With Stillinger-Weber (force field), we obtain for Cd2Hg3STe4 in Cm (-2.4% uniaxial strain along [010]) a volume per atom of 31.5 Å^3/atom.

With AM05, we obtain for AuAlS2 in I4/mcm (in the unit cell of InAlS2) a calculated E_gap of 0.00 eV.

Calculations on BaOsO3 in Pm-3m (at 12 GPa) with DFT-HSE06 yield a volume per atom of 12.1 Å^3/atom.

With SevenNet-0+D3(BJ) (machine-learned potential), we obtain for Th3S3H3IBr2 in Cm (remark: doubtful: it relaxed to a cell whose proportions differ from the given one's by over 8%) a shear modulus (VRH average) of 24.08 GPa, a Hill-averaged Young's modulus of 61.74 GPa and a VRH Poisson's ratio of 0.282.

When Sc2Si2O7 (C2/m) is measured, the volume is 11.47 Å³/atom (diffraction). Calculations on Sc2Si2O7 in P21/c with SevenNet-0 (machine-learned potential) yield a volume per atom of 11.7 Å^3/atom.

Calculations on Rb2GaF5 in P4/mmm (in the unit cell of K2GaF5) with DFT-HSE06 yield a calculated E_gap of 8.16 eV.

With DFT-r2SCAN, we obtain for Zr2Mo2CN3 in Cmmm a density ρ of 7.846 g/cm³, an average distance from each atom to its closest neighbor of 2.153 Å, an a of 6.390 Å, a b of 8.891 Å, a c lattice constant of 3.192 Å and a mean distance d_avg of the 6 nearest atoms from the Mo site of 2.252 Å.

With DFT-r2SCAN, we obtain for TaRu3 in P63/mmc (remark: without LO-TO splitting) a highest Γ-point phonon frequency of 230 1/cm.

With DFT (LDA), we obtain for ZnSiN2 in I-42d (+0.5% biaxial strain in the (001) plane) a calculated direct band gap of 3.364 eV.

With MGGAC, we obtain for Li2BaZrO4 in I-42m a harmonic mean of the directional hole effective masses of 1.637 m₀.

Calculations on TaNb2S2Se4 in P3m1 with HISS+SOC yield a mean density of states in a window of roughly ±0.2 eV centred on EF of 0.501 states/eV per atom.

Calculations on Ba2RuInO6 in Fm-3m with HSEsol (remark: not the ground state) yield a bulk elastic modulus of 171 GPa.

With rev-vdW-DF2, we obtain for SbScSe2Te in Cm (remark: doubtful: it includes the strain energy of another functional's geometry) an E_f of -0.89 eV atom⁻¹.

With DFT (LDA), we obtain for VSe2 in R-3m (in the unit cell of TaSe2) a total magnetic moment per atom of 0.27 μB per atom.

Calculations on MoNi2Al in P4/mmm (+1.5% shear strain between [110] and [001]) with SCAN+rVV10 yield a mean density of states in a window of roughly ±0.2 eV centred on EF of 0.760 states/eV per atom, a ⟨vF⟩ of 3.834 10⁵ m/s, an E(ε) − E(0) of 1.343 meV/atom and a shearing stress (τ) of 2.383 GPa.

With DFT-r2SCAN, we obtain for CsIS3 in R3m an a of 7.436 Å, a c lattice constant of 10.52 Å, a density ρ of 3.521 g/cm³, an average distance from each atom to its closest neighbor of 2.600 Å and a mean nearest-neighbour distance of S of 2.317 Å.

With DFT-PBEsol, we obtain for InGa3AsBi3 in Amm2 (+1% biaxial strain in the (001) plane, other dimensions held) an E(ε) − E(0) of 1.861 meV/atom and an average in-plane stress (σxx + σyy)/2 (tensile > 0) of 0.914 GPa.

With DFT-PBEsol, we obtain for VGe2 in I4/mmm a volume per atom of 14.3 Å^3/atom.

With AM05, we obtain for TiGeN2O in Cc an orientationally averaged electronic relative permittivity εr,∞ of 4.879 and a n_avg (long-wavelength limit, mean over directions) of 2.209.

Calculations on W2SnMoS8 in P3m1 with rev-vdW-DF2 (remark: doubtful: it includes the strain energy of another functional's geometry) yield an E_f of -0.71 eV atom⁻¹.

With DFT-PBEsol, we obtain for full-Heusler TaFe2Al in Fm-3m (+2.4% biaxial strain in the (110) plane, other dimensions held) an E(ε) − E(0) of 23.86 meV/atom and an average in-plane stress (σxx + σyy)/2 (tensile > 0) of 12.23 GPa.

With DFT-r2SCAN, we obtain for Ga2Sb4N3As3 in Pmm2 a mean density of states in a window of roughly ±0.4 eV centred on EF of 0.237 states/eV per atom.

With DFT-r2SCAN, we obtain for Cs2NaInBr5Cl in I4mm an orientationally averaged electronic relative permittivity εr,∞ of 3.046 and a n_avg (long-wavelength limit, mean over directions) of 1.745.

With MACE-MPA-0 (machine-learned potential), we obtain for Sn2Sb2Se5 in Cm a volume per atom of 29.7 Å^3/atom.